Computed values

HfNF (Fddd); r²SCAN; shear modulus G 94 GPa; Young's modulus of elasticity 244 GPa
α-silver gallium oxide (R-3m); r²SCAN; shear modulus G 48 GPa; Young's modulus of elasticity 132 GPa
Mg2BeF6 (P-31m); r²SCAN; shear modulus G 60 GPa; Young's modulus of elasticity 155 GPa
PbFCl-type NdSeF; r²SCAN; shear modulus G 48 GPa; Young's modulus of elasticity 124 GPa
α-gallium oxide (R-3c); r²SCAN; shear modulus G 104 GPa; Young's modulus of elasticity 271 GPa [experimental value: Ga2O3 (C2/m): shear modulus = 79.9 GPa (single crystal, resonant ultrasound spectroscopy); Ga2O3 (R-3c): Young's modulus = 283.4 GPa (film, (0001) face, nanoindentation)]
Sr2SF2 (P-3m1); r²SCAN; shear modulus G 35 GPa; Young's modulus of elasticity 87 GPa
β-tantalum oxynitride; r²SCAN; shear modulus G 142 GPa; Young's modulus of elasticity 366 GPa
ReSiB2P3 (P6_3mc); r²SCAN; shear modulus G 127 GPa; Young's modulus of elasticity 304 GPa
Sr2AgO2Cl (R-3m); r²SCAN; shear modulus G 19 GPa; Young's modulus of elasticity 50 GPa
strained W–4Re (glide component −1%, normal component +1%); VASP (PBE) with the Peierls-Nabarro model; shear modulus 151 GPa; tetragonal shear modulus C′ 158 GPa; τP 4.80 GPa
antifluorite sodium oxide; r²SCAN; shear modulus G 35 GPa; Young's modulus of elasticity 86 GPa
ZrPSe (P4/nmm); r²SCAN+rVV10; shear modulus G 36 GPa; Young's modulus of elasticity 89 GPa
scandium oxyfluoride (Fddd); r²SCAN; shear modulus G 74.7 GPa; Young's modulus of elasticity 195 GPa
pyrite-type magnesium fluoride; r²SCAN; shear modulus G 63 GPa; Young's modulus of elasticity 160 GPa [experimental value: MgF2 (P42/mnm): Young's modulus = 115 GPa; MgF2 (rutile, P42/mnm): shear modulus = 55.06 GPa (polycrystal, 298 K, ultrasonic pulse)]
scandium oxysulfide (P6_3/mmc); r²SCAN; shear modulus G 75 GPa; Young's modulus of elasticity 193 GPa
Fe2TiSi (Fm-3m); r²SCAN; shear modulus G 171 GPa; Young's modulus of elasticity 419 GPa